Computed values

rhombohedral AgLiNbO<sub>6</sub>Ta in R3, no. 146, -1% [1-100] uniaxial strain by PBEsol → theoretical energy gap 1.98 eV
monoclinic ordered CsGeCl<sub>1.5</sub>Br<sub>1.5</sub> in Cm, no. 8, +2.4% biaxial strain parallel to (001) by LDA → theoretical energy gap 0.51 eV
trigonal ordered CdSe<sub>0.5</sub>Te<sub>0.5</sub> in P3m1, no. 156 by GW (G0W0@PBE) → theoretical energy gap 0.73 eV
orthorhombic hafnium tungsten oxide HfWO<sub>5</sub> in Pmn2<sub>1</sub>, no. 31 by HSE06@PBE → theoretical energy gap 2.58 eV
tetragonal strontium aluminum niobium oxide Sr<sub>2</sub>AlNbO<sub>6</sub> in P4/mmm, no. 123 by HSE06@PBE → theoretical energy gap 2.54 eV
AlB3N4 in Imm2 by PBE+D3(BJ) → theoretical energy gap 2.93 eV
tetragonal ordered Mg<sub>0.75</sub>Zn<sub>0.25</sub>O in P4/mmm, no. 123 by GLLB-SC → theoretical energy gap 4.61 eV
cubic sodium iodide NaI in Fm-3m, no. 225 by PBE0 → theoretical energy gap 5.65 eV; vs experiment: band gap 5.9 eV (rock salt, mostly low-temperature values)
monoclinic Hf<sub>2</sub>Se<sub>3</sub>Te<sub>3</sub>Zr in Cm, no. 8, +1% [010] uniaxial strain by vdW-DF2 → theoretical energy gap 0.00 eV
monoclinic AsO<sub>8</sub>TaY<sub>2</sub> in Cm, no. 8 by r²SCAN → theoretical energy gap 3.07 eV
monoclinic ordered W<sub>0.5</sub>Mo<sub>0.5</sub>S<sub>1.75</sub>Se<sub>0.25</sub> in Pm, no. 6 by r2SCAN+D3(BJ) → theoretical energy gap 0.98 eV
cubic SrSnO3 in Pm-3m by PBE (remark: doubtful) → theoretical energy gap 0.96 eV; vs experiment: SrSnO3 (Pnma): band gap 4.1 eV
B1 NZr, +2.4% biaxial strain parallel to (001) by WC → theoretical energy gap 0.00 eV; vs experiment: unstrained NZr (Fm-3m): band gap 0 eV (a metal, no gap)
1T-SnSe2 in P-3m1 by PBE+D3(BJ) → theoretical energy gap 0.33 eV; vs experiment: band gap 1.05 eV (approximate value)
monoclinic ordered Sn<sub>0.5</sub>Ge<sub>0.5</sub>Se<sub>0.25</sub>Te<sub>0.75</sub> in Pm, no. 6, uniaxially strained by -2.25% along [100], zero transverse strain by rev-vdW-DF2 (remark: doubtful: the gap is so narrow that the bands may be crossed or inverted) → theoretical energy gap 0.05 eV
trigonal molybdenum platinum selenide MoPt<sub>2</sub>Se<sub>6</sub> in P-3m1, no. 164 by LDA → theoretical energy gap 0.00 eV
monoclinic SSeSn in P2/m, no. 10 by optB88-vdW → theoretical energy gap 0.47 eV; vs experiment: SSeSn (alloy, P-3m1): band gap 1.59 eV (nanostructure, diffuse reflectance)
wurtzite GaN, -1.2% [1-100] uniaxial strain by GW (G0W0@PBEsol) → theoretical energy gap 3.13 eV; vs experiment: unstrained GaN (2H, P63mc): band gap 3.4 eV
Ga3Al3N5P in P3m1 by rev-vdW-DF2 → theoretical energy gap 0.00 eV
monoclinic O<sub>2</sub>Zr in P2<sub>1</sub>/c, no. 14 by HSEsol → theoretical energy gap 5.16 eV; vs experiment: band gap 5.5 eV
orthorhombic AuBrClIn in Amm2, no. 38 by optB88-vdW → theoretical energy gap 0.00 eV
monoclinic CdGe<sub>2</sub>S<sub>5</sub>Si in Cm, no. 8, keeping the PbGe<sub>2</sub>SiS<sub>5</sub> lattice by PBE → theoretical energy gap 0.52 eV
NaYbS2 in R-3m, +2% uniaxial strain along [0001], other dimensions held by HSE06 (remark: 4f levels left out) → theoretical energy gap 3.29 eV; vs experiment: unstrained NaYbS2 (R-3m): optical gap 2.7 eV (roughly, at an unstated temperature, by optical absorption)
RbBr in Fm-3m, on the lattice of RbI by MS2 → theoretical energy gap 4.45 eV; vs experiment: unstrained RbBr (rock salt, Fm-3m): band gap 7.2 eV (mostly low-temperature values)